Computed values

According to DFT-r2SCAN, ordered Cs0.5Rb0.5Ag3Te2 (space group C2/m, monoclinic) (uniaxial [001] strain of +1.6%, laterally clamped) (remark: doubtful: the result may have an error that comes from the set-up or the analysis) has a hole effective mass (harmonic mean over directions) of 0.570 m₀.

According to DFT-PBEsol, Ba2Zn2AsSbF2 (space group P4mm) has a lowest optical phonon frequency at Γ (imaginary shown as negative) of 48.89 cm^-1.

At the r2SCAN+rVV10 level, hcp argon (space group P6_3/mmc, hexagonal) (external pressure of 1 GPa) shows a hole effective mass (harmonic mean over directions) of 2.137 m₀.

According to DFT-r2SCAN, CrZnF6 (space group R-3, rhombohedral) has a total magnetic moment per atom of 0.25 μB/atom.

At the GFN1-xTB (tight binding) level, SiC (space group P3m1) (+2% biaxial strain in the (11-20) plane) shows a me* of 0.62 m₀. Measurements on unstrained SiC (phase not stated) find an electron mass of 0.6 m_e.

At the r2SCAN+SOC level, Ir3MoTa4 (space group I4/mmm, tetragonal) (remark: doubtful: it includes the strain energy of another functional's geometry) shows a formation enthalpy of -0.41 eV per atom.

At the SOGGA level, Zn5Mg2O7 (space group Imm2, orthorhombic) (remark: doubtful: it includes the strain energy of another functional's geometry) shows a formation enthalpy of -1.76 eV per atom.

At the OFR2 level, VMn2Ge (space group P4/mmm) (-2.4% biaxial strain in the (100) plane) shows a total magnetic moment per atom of 0.25 μB/atom.

At the DFT-HSE06 level, MnRu2 (space group P-3m1, trigonal) (lattice parameters set to Fe2Mn values) shows a total magnetic moment per atom of 1.07 μB/atom.

At the PBEsol+DMFT level, Ga4AgNi (space group P4/mmm, tetragonal) shows a highest long-lived on-site d-electron moment in the paramagnetic (PM) phase of 0.045 μ_B, a largest instantaneous d-shell magnetic moment of 0.971 μ_B and an effective mass enhancement of 1.049.

According to GLLB-SC, B2PN (space group I-42d) has a hole effective mass (harmonic mean over directions) of 0.982 m₀.

According to HISS, KNp2Te6 (space group Immm) has a largest single-site spin moment (m_max) of 3.096 μ_B.

At the PET-OMat-S+D3(BJ) (machine-learned potential) level, ordered Sc0.4Ga0.2Al0.4N (space group I-4m2, tetragonal) shows an elastic tensor component C44 of 79.99 GPa, a ν_VRH of 0.314, a longitudinal acoustic velocity (polycrystalline average) of 8.252 km/s, an isotropic aggregate VS of 4.298 km/s and an elastic Debye temperature θD of 623.5 K.

At the PBEsol+D3 level, In (space group I4/mmm) (+3% uniaxial strain along [001]) shows a mean atomic volume of 24.8 A^3/atom. Measurements on unstrained In (I4/mmm) find a volume of 26.02 Å³/atom (diffraction).

According to DFT-r2SCAN, DyHO2 (space group P2_1/m, monoclinic) has a theoretical Eg of 1.14 eV.

At the DFT-PBEsol level, ZnBiSbO (space group P4/nmm, tetragonal) (lattice parameters set to YZnSbO values) shows a theoretical Eg of 0.00 eV.

According to DFT-r2SCAN, Ni5PdMn (space group Imm2, orthorhombic) has a total magnetic moment per atom of 1.09 μB/atom.

At the DFT-PBEsol level, In9AgNi5 (space group P31m, trigonal) (biaxial ε∥ = +1%, (0001) plane) shows a mean atomic volume of 18.2 A^3/atom.

According to DFT (LDA), MnCuSrGe2 (space group I-4m2, tetragonal) (uniaxial strain ∥ [001]: +2%) has a total magnetic moment per atom of 0.55 μB/atom.

According to EV93, RbTaP2O8 (space group C2/m) (+1% uniaxial strain along [001]) (remark: doubtful) has a me* of 1.16 m₀.

According to PET-MAD-S 1.6 (machine-learned potential), zinc metagermanate ilmenite (biaxial ε∥ = -1.5%, (11-20) plane) has a total energy per atom referenced to zero strain of 4.873 meV/atom and a mean in-plane stress (negative in compression) of -5.398 GPa.

According to DFT-PBEsol, Pb3Ca (space group Pm-3m, cubic) (biaxial ε∥ = -3%, (001) plane) has a mass per unit volume of 9.773 g/cm^3, a ⟨dNN⟩ of 3.338 Å, a shortest Pb–X distance (X in the first shell) of 3.338 Å, a d_max from Pb to its first coordination shell of 3.455 Å and a lattice strain Δd/d0 of the (001) planes of 3.691 %.

According to DFT-r2SCAN, Al2Mo2Ti (space group P4/mbm, tetragonal) (biaxial ε∥ = -3.6%, (110) plane) has a mean atomic volume of 14.7 A^3/atom.

At the DFT-PBEsol level, Pt2CoPdNi4Si4 (space group Amm2) (+1% biaxial strain in the (001) plane, other dimensions held) shows a theoretical Eg of 0.00 eV.

According to DFT-r2SCAN, Be2SnGePAs3 (space group P1) has a hole effective mass (harmonic mean over directions) of 0.219 m₀.

According to SOGGA11, Ni3Mn2 (space group R-3m, rhombohedral) (biaxial ε∥ = -2.4%, (10-10) plane) (remark: doubtful) has a total magnetic moment per atom of 0.20 μB/atom.

According to rev-vdW-DF2, PdSiSe3 (space group C2/m, monoclinic) (uniaxial strain ∥ [100]: -2%) has a mean atomic volume of 23.7 A^3/atom.

According to DFT (LDA), GaMnPd2 (space group Fm-3m, cubic) has a total magnetic moment per atom of 1.01 μB/atom.

At the BEEF-vdW level, Co4RuZr (space group F-43m, cubic) shows a density of electronic states g(E) within roughly 0.2 eV on either side of the Fermi level of 1.076 states/eV per atom, a spin polarisation near the Fermi level of -61.89 % and a largest single-site spin moment (m_max) of 1.482 μ_B.

According to SG4, YHfFe2CGe2 (space group Cm) (at 5 GPa) has a mean atomic volume of 14.1 A^3/atom.

According to DFT-r2SCAN, MoSbF6 (space group R-3) has a largest single-site spin moment (m_max) of 2.592 μ_B and a median optical transition energy of 8.428 eV.

According to HSE06+D3(BJ), C4H5NO4Se (space group P-1, triclinic) (uniaxial strain ∥ [010]: +0.8%) has a mean atomic volume of 10.7 A^3/atom.